Computed values

BaV₂SiO₈ (P-3, trigonal); HSE; computed band gap: 4.86 eV
Pt₃Tl₂ intermetallic (P6₃/mmc, hexagonal); r²SCAN; volume: 19.6 Å³/atom [experimental value: volume 19.11 Å³/atom (diffraction)]